Simulation summary

Calculations on ZrTc2Sn (space group Fm-3m) with DFT-r2SCAN yield a V/N of 17 Å3/atom.
Calculations on cubic Pb₂MgReO₆ (space group Fm-3m) with DFT-r2SCAN yield a V/N of 13 Å3/atom.
With DFT-r2SCAN, we obtain for monoclinic Cs₄Al₆O₁₁ (space group C2/m) a V/N of 17 Å3/atom.
With r2SCAN+U, we obtain for perovskite Mn₂CrSbO₆ a V/N of 11 Å3/atom. In the lab, it shows a volume of 10.63 Å³/atom (300 K, diffraction).
With DFT-r2SCAN, we obtain for monoclinic GdPdPt₃ (space group C2) a V/N of 18 Å3/atom.
With r2SCAN+rVV10, we obtain for RbKCuBr4 (space group P21) a V/N of 32 Å3/atom.
Calculations on hexagonal Ta₂W₃C₄ (space group P6₃/mmc) with DFT-r2SCAN yield a V/N of 11 Å3/atom.
Calculations on monoclinic ZnMoCl₄ (space group C2/m) with r2SCAN+U+rVV10 yield a V/N of 25 Å3/atom.